Computed values

According to r²SCAN, La₃Fe₇B₂ (#166) has a cell volume per atom of 15.4 Å³/atom.
At the r2SCAN+rVV10 level, C5H11NO5 (Cc) shows a cell volume per atom of 8.0 Å³/atom. As measured, it has a volume of 8.36 Å³/atom (122 K, diffraction).
According to r²SCAN, HfAgIn₂ (#123) has a cell volume per atom of 20.6 Å³/atom.
At the r2SCAN+rVV10 level, La₃MgO (#47) shows a cell volume per atom of 27.1 Å³/atom.
At the r2SCAN+rVV10 level, InSbTe4 (C2/m) shows a cell volume per atom of 31.1 Å³/atom.
According to r²SCAN, Rh₄SnGe₃ (#6) has a cell volume per atom of 16.1 Å³/atom.
At the r2SCAN+U level, RbCaPuBr₆ (#163) shows a cell volume per atom of 40.2 Å³/atom.
According to r²SCAN, Hf₂AlGe (#11) has a cell volume per atom of 18.5 Å³/atom.